compound	space group	system	theory	remark	result	experimental value
orthorhombic MnLiSBr	Pmn2₁, no. 31	-	r2SCAN+U+rVV10	-	density 3.10 g/cm³; energy above competing phases 65 meV/atom	-
Cu4(SO4)Te	P213	-	r2SCAN+rVV10	-	net moment 0.0 μB per atom	-
trigonal ScCuS₂	P3m1, no. 156	-	hybrid DFT (HSE06)	-	volume 18 Å³ per atom	volume 18.40 Å³/atom (diffraction)
V5S6	P6322	-	DFT (r2SCAN)	-	density 4.32 g/cm³; energy above competing phases 120 meV/atom; cohesive energy 4.93 eV/atom; states at Fermi level 0.29 per eV per atom	-
cubic Ru₂NbLi (210) surface	Fm-3m, no. 225	-	DFT (r2SCAN)	-	surface energy 2.3 J/m²	-
tetragonal Sc₂Be₃Sr₂B₂O₁₁	I-4m2, no. 119	-	DFT (r2SCAN)	-	density 3.94 g/cm³; energy above competing phases 170 meV/atom; cohesive energy 6.38 eV/atom	-
double perovskite Ca2FeOsO6	P21/c	(011) surface	r2SCAN+U	may be polar	surface energy 1.4 J/m²	-
hexagonal AlInSe₂S	P6₁, no. 169	-	r2SCAN+rVV10	-	volume 26 Å³ per atom	-
triclinic VZn₃O₅	P-1, no. 2	-	r2SCAN+U	-	density 5.74 g/cm³; energy above competing phases 86 meV/atom	-
RbBaFe3O6	C2221	couplings: orders-hse06, transition: Néel, kelvin: 300	HSE06 fit to orders, Monte Carlo	classical, and 1240 K with the quantum factor	Néel temperature by the fit to orders in HSE06 883 K	-
Ga3VO6	C2/c	-	r2SCAN+U	-	theoretical band gap 1.8 eV	-
VSi	P213	-	DFT (r2SCAN)	-	bulk modulus 189 GPa	-
rhombohedral Cr₆TeO₁₂	R-3, no. 148	-	DFT (r2SCAN)	-	volume 12 Å³ per atom	-
monoclinic Ir₄B	P2₁/m, no. 11	-	DFT (r2SCAN)	-	density 19.72 g/cm³; energy above competing phases 56 meV/atom; cohesive energy 7.00 eV/atom; states at Fermi level 0.56 per eV per atom	-
orthorhombic PtFr₂Sb₂ (350) surface	Cmcm, no. 63	-	r2SCAN+rVV10	-	surface energy 0.3 J/m²	-
tetragonal Ta₃TiC	P4/nmm, no. 129	-	DFT (r2SCAN)	-	energy of formation -0.3 eV per atom	-
inverse perovskite Ba₃SiO	-	-	r2SCAN+rVV10	-	energy of formation -1.4 eV per atom	-
tetragonal ordered Mg₀.₂₅Zn₀.₇₅S	I4/mmm, no. 139	-	DFT (r2SCAN)	-	bulk modulus 92 GPa	-
Pb2TiSi2O8	P4bm	-	DFT (r2SCAN)	-	volume 14 Å³ per atom	-
MnHfO3	R-3	-	r2SCANh	-	net moment 0.0 μB per atom	-
NiS2	P-3m1	-	r2SCAN+rVV10	-	energy of formation -0.3 eV per atom	NiS2 (Pa-3): formation enthalpy -131.38 kJ/mol (298 K)
tetragonal GaPt₃Fe₄	I4/mmm, no. 139	-	DFT (r2SCAN)	-	density 13.29 g/cm³; energy above competing phases 39 meV/atom; cohesive energy 5.14 eV/atom; states at Fermi level 0.47 per eV per atom	-
tetragonal SiO₂	I-42d, no. 122	-	PBE0	-	energy of formation -2.9 eV per atom	SiO2 (alpha, P3121): formation enthalpy -910.94 kJ/mol, or -3.1471 eV/atom (298 K)
orthorhombic Nb₂Zn₂Te₅	Fdd2, no. 43	-	r2SCAN+rVV10	-	density 6.67 g/cm³; energy above competing phases 74 meV/atom; cohesive energy 3.74 eV/atom	-
monoclinic MnF₃	C2/c, no. 15	-	r2SCAN+U+rVV10	-	net moment 1.0 μB per atom	-
cubic IrCo₃Zn₂S₈	P4₃32, no. 212	-	hybrid DFT (HSE06)	-	theoretical band gap 1.8 eV	-
monoclinic AuBO₂	P2₁/c, no. 14	-	DFT (r2SCAN)	-	energy of formation -1.5 eV per atom	-
triclinic MnCuLa₂O₆	P-1, no. 2	-	r2SCAN+U	-	theoretical band gap 1.2 eV	-
monoclinic Ni₄CuO₅ (31-2) surface	C2/m, no. 12	-	r2SCAN+U	-	surface energy 1.0 J/m²	-
tetragonal InSe	I4/mmm, no. 139	-	DFT (r2SCAN)	-	theoretical band gap 0.0 eV	InSe (phase not stated): band gap 1.26 eV (direct)
trigonal Zn₃Hf	P-3m1, no. 164	-	DFT (r2SCAN)	-	energy of formation -0.2 eV per atom	-
monoclinic Al₂CoFe	P2/m, no. 10	double counting: fixed, bands: pbesol, kelvin: 600	PBEsol+DMFT at 600 K with a fixed double counting, paramagnetic	-	paramagnet's gap by DMFT 0.0 eV; mass enhancement by DMFT 1.99; electronic heat capacity coefficient γ by DMFT, per formula unit 17.5 mJ/(mol K²); paramagnet's largest lasting local moment along one axis by DMFT 0.79 μB; largest instantaneous local moment along one axis by DMFT 1.83 μB	-